First-principles data

Formula	Space group	System	Functional	Remark	Result	measured
MnGa2Al6	P-62m	-	r2SCAN+rVV10	doubtful	DOS within ~0.2 eV of EF 0.295 states/eV per atom	-
barium copper telluride BaCuTe₂	P4/nmm, tetragonal	+1% equibiaxial strain in (001), other strain components zero	rVV10	-	DOS within ~0.2 eV of EF 0.267 states/eV per atom	-
copper gold antimonide Cu₂Au₃Sb	Cmmm, orthorhombic	-	HSE12s	-	DOS within ~0.2 eV of EF 0.226 states/eV per atom; shear modulus (VRH average) 23.65 GPa; polycrystalline Young's modulus (Hill) 66.28 GPa; νH 0.401; polycrystalline longitudinal sound velocity 3.239 km s⁻¹; transverse sound velocity vt of the polycrystalline aggregate 1.317 km s⁻¹	-
gadolinium cobalt germanide GdCoGe₃	I4mm, tetragonal	-	DFT-r2SCAN	-	DOS within ~0.2 eV of EF 0.323 states/eV per atom; spin polarization near EF -2.74 %; maximum spin magnetic moment on a single atom 6.788 Bohr magnetons	-
MnCu₃Se₂S₂	Cmm2, orthorhombic	-	WC	-	DOS within ~0.2 eV of EF 0.348 states/eV per atom; spin polarization near EF 99.23 %; maximum spin magnetic moment on a single atom 2.141 Bohr magnetons	-
Bi2FeAlO6	P4/mmm	-	vdW-DF2	-	DOS within ~0.2 eV of EF 0.321 states/eV per atom; spin polarization near EF -72.90 %; maximum spin magnetic moment on a single atom 3.510 Bohr magnetons	-
intermetallic InSnBi	Cm, monoclinic	-	DFT-HSE06	-	DOS within ~0.2 eV of EF 0.422 states/eV per atom; average electron speed at the Fermi level 9.421 10⁵ m/s	-
intermetallic MnZn	P4/mmm, tetragonal	-	DFT-PBEsol	-	DOS within ~0.2 eV of EF 0.714 states/eV per atom; average electron speed at the Fermi level 4.037 10⁵ m/s; spin polarization near EF -40.93 %; maximum spin magnetic moment on a single atom 2.719 Bohr magnetons	Mn0.50Zn0.50 (alloy, β1, CsCl type, Pm-3m): ordered moment 3.4 μB (for Mn, canted, total Mn moment, neutron diffraction)
rutile niobium dioxide	-	-	DFT-HSE06	-	DOS within ~0.2 eV of EF 0.316 states/eV per atom; shear modulus (VRH average) 119.1 GPa; polycrystalline Young's modulus (Hill) 311.5 GPa; relative energy vs. the I41/a polymorph 76.73 meV per atom; νH 0.308; polycrystalline longitudinal sound velocity 8.485 km s⁻¹	NbO2 (tetragonal, I41/a): shear modulus 97.19 GPa (296 K, Hill average from single-crystal constants, ultrasonic pulse), Poisson's ratio 0.319 (296 K, Hill average from single-crystal constants, ultrasonic pulse), longitudinal speed of sound 7.877 km/s (298 K, Hill average from single-crystal constants, ultrasonic pulse)
Fe3Sn	P63/mmc	-	PBEsol+SOC	-	DOS within ~0.2 eV of EF 0.640 states/eV per atom; maximum spin magnetic moment on a single atom 2.204 Bohr magnetons; maximum on-site orbital magnetic moment (absolute value) 0.059 Bohr magnetons	ordered moment 2.27 μB (single crystal, for Fe, 2 K, SQUID saturation magnetisation per Fe)
CuZrP2	P4/nmm	at 3 GPa	DFT-HSE06	-	DOS within ~0.2 eV of EF 0.258 states/eV per atom	-
germanium (Ge)	Im-3m, cubic	-	DFT-r2SCAN	-	DOS within ~0.2 eV of EF 0.481 states/eV per atom; average electron speed at the Fermi level 16.20 10⁵ m/s	-
Ru₂La₂MgLiSi₄	C222, orthorhombic	-	DFT (LDA)	-	DOS within ~0.2 eV of EF 0.755 states/eV per atom	-
intermetallic Sr₄CaCd	P4/mmm, tetragonal	-	r2SCAN+D3(BJ)	-	DOS within ~0.2 eV of EF 1.150 states/eV per atom	-
L12 Co₃Pt	-	-0.8% biaxial strain parallel to (110)	r2SCAN+SOC	-	DOS within ~0.2 eV of EF 0.843 states/eV per atom; maximum spin magnetic moment on a single atom 2.016 Bohr magnetons; maximum on-site orbital magnetic moment (absolute value) 0.071 Bohr magnetons	-
cubic lanthanum titanium trioxide	-	pressure: 8 GPa	DFT-HSE06	-	DOS within ~0.2 eV of EF 0.229 states/eV per atom	-